DFT results

| formula | symmetry | lab value | method | compression modulus [GPa] |
|---|---|---|---|---|
| Sb16Te3 | R-3m, rhombohedral | - | r²SCAN+rVV10 | 39 |
| BaMg10Ag2 | Fmmm, orthorhombic | - | r2SCAN | 39 |
| θ-copper dialuminide | I4/mcm, tetragonal | bulk modulus 117 GPa (powder, equation of state fit) | r2SCAN | 115 |
| zinc aluminum selenide | I-4, tetragonal | bulk modulus 43.7 GPa (defect chalcopyrite, second-order Birch-Murnaghan fit, high-pressure X-ray diffraction) | r2SCAN | 45 |
| Tl2GeS3 | P-1, triclinic | - | r2SCAN | 17 |
| CaBiO3 | P21/c | - | r²SCAN+rVV10 | 128 |
| Zn3In2F8 | R-3m, rhombohedral | - | r2SCAN | 15 |
| Mg2InTaO6 | R3 | - | r²SCAN+rVV10 | 173 |
| SrBiO3 | R3 | - | r2SCAN | 95 |
| CdInSbTe | Pca21 | - | r²SCAN+rVV10 | 43 |
| Ag6OsCl12 | R-3 | - | r²SCAN+rVV10 | 36 |
| Pr3InO | Pm-3m, cubic | - | r²SCAN+rVV10 | 80 |
| Sn4Sb2P | R-3m, rhombohedral | - | r²SCAN+rVV10 | 51 |
| Ta12WO33 | C2, monoclinic | - | r²SCAN+rVV10 | 192 |
| Cd3Zn2TeSe4 | C2 | - | r²SCAN+rVV10 | 56 |
| Y7ScO12 | C2/c, monoclinic | - | r2SCAN | 151 |
| niobium dioxide fluoride | Cc, monoclinic | NbO2F (alloy, Pm-3m): bulk modulus 24.8 GPa (synchrotron X-ray diffraction in a diamond anvil cell) | r2SCAN | 23 |
| α-cadmium diphosphide | - | - | r2SCAN | 62 |
| Ti4NiBi2 | I4/mcm, tetragonal | - | r²SCAN+rVV10 | 93 |
| C54 TiGe2 | Fddd | - | PBEsol | 126 |
| MgV4Os5 | P4/mmm, tetragonal | - | r2SCAN | 246 |
| Zr4TaN4 | I4/m, tetragonal | - | r²SCAN+rVV10 | 249 |
| CuAlSnS4 | Imma, orthorhombic | - | r²SCAN+rVV10 | 91 |
| Y6C3Te2 | C2/m, monoclinic | - | r2SCAN | 77 |